Computed values

Crystal, Symmetry, System, measured, Method, Result
tolovkite (IrSbS), P213, start: r²SCAN, -, GW (G0W0@r2SCAN), computed band gap 1.93 eV
tetragonal Cs4Pb5, I4, -, -, r2SCAN, E_form -0.34 eV atom⁻¹
cubic Tl2TeBr6, Fm-3m, -, Tl2TeBr6 (P4/mnc): optical gap = 2.06 eV (optical), HSE06, computed band gap 2.34 eV
monoclinic potassium orthomolybdate, C2/m, -, -, HSE06, computed band gap 5.88 eV
trigonal K2Sm3H3S4, P-3m1, -, -, r2SCAN, atomic volume 20.9 A^3/atom
cubic Li4Mg3HgAs4, P-43m, -, -, PBEsol, PBEsol temperature derivative of pressure at constant volume and 300 K 2.48 MPa/K
orthorhombic NaNbV2O8, Pmn21, -, -, r2SCAN+rVV10, magnetic moment 0.00 μB per atom
CuPN2, P42/mmc, -, -, PBE, magnetic moment 0.00 μB per atom
orthorhombic germanium disulphide, Fdd2, -, -, HSEsol, magnetic moment 0.00 μB per atom
BaLa3PS4, Cmc21, -, -, PBE, density ρ 4.49 g/cm³; formation energy ΔEcp relative to the most competing phases 31 meV per atom; cohesive energy per atom 5.40 eV atom⁻¹
trigonal gadolinium oxyselenide, P-3m1, -, -, r2SCAN, B0 113 GPa
monoclinic tin hexathiohypodiphosphate, Pc, -, volume = 22.86 Å³/atom (diffraction), LDA, atomic volume 23.2 A^3/atom